First-principles data

cubic Ti4Co4Sb3As in P-43m was studied in PBE, where its volume equals 16.5 Å³ per atom.

A two-dimensional crystal of monoclinic W2S3Se in Cm (1L nanosheet) was studied in r2SCAN+rVV10 (remark: doubtful), where its ionization potential equals 5.94 eV.

trigonal SnCSi in P3m1 was studied in PBEsol, where its lattice constant a equals 3.640 Å and its lattice constant c equals 8.998 Å.

Within r²SCAN, α-cadmium diphosphide is found to have a lattice constant a of 9.936 Å, a lattice constant b of 5.434 Å and a lattice constant c of 5.198 Å. Experiment gives CdP2 (Pna21) a = 9.9, b = 5.408, c = 5.171 Å (diffraction, on the paper's own axes).

Re2CrMoO12 in I4/mmm was studied in PET-OMAD-S (machine-learned potential), where its bulk modulus equals 223 GPa.

A (100)-oriented surface of tetragonal tantalum arsenide in I41md (6.9 Å thick film) was studied in PBEsol, where its work function equals 4.86 eV.

A two-dimensional crystal of Bi2Sb2SeTe5 was studied in PBEsol (remark: doubtful), where its ionization potential equals 5.31 eV.

Within r2SCAN+rVV10, a (11-20)-oriented surface of hexagonal Tl2VCS in P-6m2 (3.4 Å thick film) (remark: doubtful) is found to have a net moment of 0.20 μB per atom.

Within r²SCAN, rock-salt hafnium monocarbide is found to have a Poisson's ratio (Hill average) of 0.187, a longitudinal speed of sound in a polycrystal of 6.316 km/s, a transverse speed of sound in a polycrystal of 3.920 km/s and an elastic Debye temperature of 554.5 K. As measured, it has a Poisson's ratio of 0.166 (NaCl type, 298 K, sample density 11.94 g/cm3, not fully dense) and a Debye temperature of 553 K (from elastic constants, per gram-atom basis, average or preferred value).

The Sb_Se defect in a sheet of Al2TeSe (site fraction 1/9) was studied in PBE0@PBE (remark: doubtful), where its calculated widest gap near the Fermi level equals 1.488 eV.

Within HSE06@PBE, fluorite calcium fluoride is found to have a calculated widest gap near the Fermi level of 9.552 eV and a calculated gap between filled and empty levels of 9.552 eV. When it is measured, the band gap is 12.6 eV.

Nb4CoSi in P4/mcc was studied in r²SCAN, where its density of states within about 0.4 eV of the Fermi level equals 0.837 states/eV per atom.

A (110) slab of ScAlN2 (~8 Å thick ({100} of the parent cubic lattice), outermost Sc replaced by Ga) was studied in HSEsol, where its calculated smallest direct gap equals 2.488 eV.

A (11-20)-oriented surface of trigonal CoZnOS in P3m1 (3.4 Å thick film) was studied in LDA, where its net moment equals 0.68 μB per atom.

The V_F× defect in B1 potassium fluoride (32-atom supercell, F-rich conditions) was studied in SevenNet-0 (machine-learned potential), where its defect formation energy equals 3.79 eV.

A (10-10)-oriented surface of hexagonal NaBaP in P-62m (20.4 Å thick film) was studied in PBEsol, where its ionization potential equals 2.37 eV.

The (111) surface of La3Mg in Pm-3m (14.5 Å film) was studied in optB88-vdW (remark: doubtful: it includes the strain energy of another functional's geometry), where its surface energy equals 0.97 J/m².

Ti substituting for Ta (site 3 of 3) in Ta3SbO10 in Pm (1 in 6) was studied in PBEsol, where its calculated widest gap near the Fermi level equals 1.583 eV and its calculated gap between filled and empty levels equals 0.093 eV.

trigonal TiSn3O8 in P3m1 was studied in PBE+U, where its volume equals 29.3 Å³ per atom.

A (111)-oriented surface of α-chromium metal (4.1 Å thick film) was studied in r2SCAN+rVV10, where its density of states within about 0.2 eV of the Fermi level equals 0.735 states/eV per atom.

hexagonal Be3LaYAs4 in P-6m2 was studied in PBE, where its volume equals 23.2 Å³ per atom.

Within PBE, a (11-20)-oriented surface of 9R-zinc sulphide (7.5 Å thick film) is found to have an electron affinity of 3.49 eV. Experiment gives ZnS (zincblende, F-43m) an electron affinity of 3.9 eV.

Within MACE-MPA-0 (machine-learned potential), the V_Cl× defect (next to 3 Cd) in a sheet of Cd2HgCl6 (relative to the pure elements, supercell of 27 atoms) is found to have a defect formation energy of 2.32 eV.

Within HSE06, a (11-20)-oriented surface of rhombohedral MgZrN2 in R-3m (4.8 Å thick film) is found to have a calculated smallest direct gap of 0.888 eV.

Within PBEsol, the V_Si× defect (site 4 of 4) in monoclinic Ge2Si in Pm (24-atom simulation cell) (remark: doubtful) is found to have a net spin moment of the cell of 0.138 μB and a largest spin moment on one atom of 0.037 μB.

Within PBE, trigonal HfTiN2 in P3m1 is found to have a density of states within about 0.4 eV of the Fermi level of 0.351 states/eV per atom.

Within PET-MAD-S 1.6+D3(BJ) (machine-learned potential), the (110) surface of CaSeO3 in Pnma (7.8 Å film) is found to have a surface energy of 0.69 J/m².

Within PBE+D3(BJ), the P_Te defect in rhombohedral Bi2TeI in R-3m (site fraction 1/8) is found to have a substitution energy of 0.79 eV.

Within HSE06, a two-dimensional crystal of Pd2TeS3 (remark: doubtful: the step to a band edge, which was taken from another method's bands, may not hold here) is found to have a calculated band gap of 1.94 eV.

A two-dimensional crystal of trigonal PbBrI in P3m1 (1L nanosheet) was studied in WC, where its calculated smallest direct gap equals 3.037 eV.

cubic barium tin oxide was studied in PBEsol, where its volume equals 14.1 Å³ per atom. Experiment gives BaSnO3 (Pm-3m) a volume of 13.87 Å³/atom (diffraction).

hexagonal CaGa2 in P63/mmc was studied in r²SCAN, where its lattice constant a equals 4.443 Å, its lattice constant c equals 7.366 Å, its density equals 4.735 g/cm³, its mean distance to the nearest neighbour equals 2.757 Å and its shortest distance between two atoms equals 2.644 Å. As measured, it has a = 4.471, c = 7.392 Å (Guinier powder XRD).